Simulation summary

Task: estimate the WC result for ordered AlP<sub>0.25</sub>As<sub>0.75</sub> (space group #38).
Answer: longitudinal wave velocity of the polycrystalline aggregate 6.213 km s⁻¹, polycrystalline shear wave velocity 3.476 km s⁻¹ and θ<sub>D</sub> from elastic constants 409.3 K

Q: What does PBEsol give for HfFe<sub>2</sub>Ge (space group #225) (remark: without LO-TO splitting)?
A: The highest Γ-point phonon frequency is 277 cm-1.

Task: estimate the PBEsol result for HgMn3Se3Te (space group P3m1) (spins ferromagnetic).
Answer: net magnetization 1.86 μ_B/atom

Task: estimate the rev-vdW-DF2 result for MnSnS<sub>3</sub> (space group #11) (spins ferromagnetic).
Answer: a 7.205 angstrom, unit-cell parameter b 3.622 angstrom, lattice parameter c 9.049 angstrom, ρ<sub>calc</sub> 3.885 g cm⁻³, avg. NN distance r<sub>NN</sub> 2.400 angstrom and lattice parameter β (conventional cell) 102.4 deg

Task: estimate the PBEsol result for yttrium fluoroselenide (space group #194) (on the lattice of YSF).
Answer: calculated band gap 1.82 eV

Task: estimate the M06-SX result for platinum monosulfide (space group #216).
Answer: density of states within about 0.2 eV of the Fermi energy 0.630 states/eV per atom and average electron speed at the Fermi level 8.753 10⁵ m/s

Q: What does PBEsol give for Pt<sub>2</sub>CoRu<sub>5</sub>Al<sub>8</sub> (space group #139) (-2% biaxial strain in the (100) plane)?
A: The cell volume per atom is 12.8 A^3/atom.

Q: What does PBEsol+U give for lutetium trifluoride (space group #176)?
A: The Voigt–Reuss–Hill shear modulus is 41.62 GPa, the Young's modulus E in the Hill approximation is 106.8 GPa, the stiffness matrix element C11 is 112.0 GPa, the stiffness matrix element C12 is 56.08 GPa and the stiffness matrix element C13 is 58.29 GPa.

Task: estimate the TM result for IrNiPd4 (space group Amm2).
Answer: density of states within about 0.2 eV of the Fermi energy 1.422 states/eV per atom, spin polarisation of the electronic states near the Fermi level -22.92 % and largest local spin magnetic moment μ<sub>spin</sub> 1.037 μ_B

Task: estimate the LDA result for TiRh (space group P4/mmm) (+3% uniaxial strain along [001]).
Answer: calculated band gap 0.00 eV
When unstrained TiRh (phase not stated) is measured, the band gap is 0 eV (a metal, no gap).

Task: estimate the LDA result for Ta<sub>3</sub>NbCo<sub>8</sub>Ga<sub>4</sub> (space group #221) (spins ferromagnetic).
Answer: calculated band gap 0.00 eV

Task: estimate the HISS result for 1:2 ordered perovskite barium magnesium tantalate (at 9 GPa).
Answer: cell volume per atom 12.8 A^3/atom
When Ba3MgTa2O9 (P-3m1) at ambient pressure is measured, the volume is 13.65 Å³/atom (diffraction).

Task: estimate the HSE06 result for RbKZnTe (space group #216).
Answer: formation energy -0.59 eV atom⁻¹

Q: What does PBEsol give for V<sub>2</sub>W<sub>2</sub>C<sub>3</sub> (space group #12) (on the lattice of V2Cr2C3)?
A: The density of states within about 0.2 eV of the Fermi energy is 0.504 states/eV per atom.

Task: estimate the HSE06 result for V<sub>2</sub>Ni<sub>3</sub> (space group #63) (remark: doubtful).
Answer: formation energy -0.18 eV atom⁻¹

Task: estimate the PBEsol result for BaTaIrO<sub>6</sub> (space group #149).
Answer: ρ<sub>calc</sub> 7.285 g cm⁻³, a 5.300 angstrom and lattice parameter c 5.682 angstrom

Q: What does PBEsol give for Ni3In2Se2 (space group R-3m) (-0.5% uniaxial strain along [1-100])?
A: The density of states within about 0.2 eV of the Fermi energy is 0.532 states/eV per atom, the strain energy per atom is 0.121 meV per atom and the applied uniaxial stress (σ > 0 for tension) is -0.436 GPa.

Q: What does r²SCAN+rVV10 give for VPt<sub>2</sub>Se<sub>5</sub>Te (space group #156) (remark: without LO-TO splitting)?
A: The highest Γ-point phonon frequency is 244 cm-1.

Task: estimate the r²SCAN+rVV10 result for β-lead monoxide (+2% uniaxial strain along [010], other dimensions held).
Answer: photon energy at which the absorption coefficient reaches 10 μm⁻¹ 2.988 eV, power reflection coefficient at 589 nm 21.91 %, index of refraction at 589 nm 2.760, absorption index k at 589 nm 0.000, index of refraction at 193 nm 1.932 and absorption index k at 193 nm 1.541
As measured, unstrained PbO (massicot, Pbcm) has a refractive index of 2.61 (at 589 nm).

Task: estimate the r²SCAN+D3(BJ) result for HP1-SiS2 (space group P21/c).
Answer: hole conductivity effective mass (directional harmonic mean) 1.501 m₀

Q: What does PBEsol give for fcc iridium (space group #225)?
A: The density of states within about 0.2 eV of the Fermi energy is 0.924 states/eV per atom, the average electron speed at the Fermi level is 7.817 10⁵ m/s, the Voigt–Reuss–Hill shear modulus is 243.8 GPa, the Young's modulus E in the Hill approximation is 605.2 GPa, the stiffness matrix element C11 is 648.7 GPa and the stiffness matrix element C12 is 259.8 GPa.
In experiments on it, the shear modulus is 210 GPa (fcc), the Young's modulus is 520 GPa (fcc), the C11 is 590 GPa (fcc) and the C12 is 242 GPa (single crystal, 300 K).

Task: estimate the PET-OMat-S (machine-learned potential) result for TiV4Mo (space group F-43m) (remark: without LO-TO splitting).
Answer: highest Γ-point phonon frequency 371 cm-1

Task: estimate the SevenNet-l3i5 (machine-learned potential) result for MgK<sub>2</sub>SnS<sub>4</sub> (space group #111).
Answer: wavenumber of the lowest-lying optical phonon at the Brillouin zone centre (negative if imaginary) 63.64 cm-1

Task: estimate the MACE-MPA-0 (machine-learned potential) result for silicon pyrophosphate (space group #176) (-1% biaxial strain in the (0001) plane).
Answer: cell volume per atom 11.8 A^3/atom
Measurements on unstrained SiP2O7 (P21/c) find a volume of 10.88 Å³/atom (diffraction).

Q: What does PBEsol give for Ti2WPt3 (space group P3m1)?
A: The net magnetization is 0.10 μ_B/atom.

Q: What does PET-OMAD-S (machine-learned potential) give for calcium zirconium selenide (space group #62)?
A: The cell volume per atom is 23.8 A^3/atom.

Q: What does SOGGA give for Cu<sub>3</sub>SbS<sub>4</sub> (space group #215) (-3% biaxial strain in the (110) plane, other dimensions held)?
A: The density of states within about 0.2 eV of the Fermi energy is 0.261 states/eV per atom.

Q: What does HSE06 give for HfZr<sub>2</sub>GeS<sub>8</sub> (space group #21)?
A: The calculated direct gap E<sub>g</sub>,dir is 1.302 eV.

Q: What does PBEsol give for Ti3Pt2NiSi3 (space group P3m1) (-1% uniaxial strain along [11-20])?
A: The cell volume per atom is 15.7 A^3/atom.

Q: What does LDA give for NaRuS<sub>2</sub> (space group #164)?
A: The stiffness matrix element C13 is 44.16 GPa, the stiffness matrix element C33 is 106.6 GPa, the stiffness matrix element C44 is 32.74 GPa, the ν<sub>H</sub> is 0.321, the longitudinal wave velocity of the polycrystalline aggregate is 5.132 km s⁻¹ and the polycrystalline shear wave velocity is 2.634 km s⁻¹.

Task: estimate the PET-OMat-S (machine-learned potential) result for Au<sub>5</sub>In<sub>2</sub>Sn (space group #139).
Answer: wavenumber of the lowest-lying optical phonon at the Brillouin zone centre (negative if imaginary) 16.00 cm-1

Task: estimate the r2SCAN result for Tl2RuCl2Br4 (space group C2/m).
Answer: cell volume per atom 29.1 A^3/atom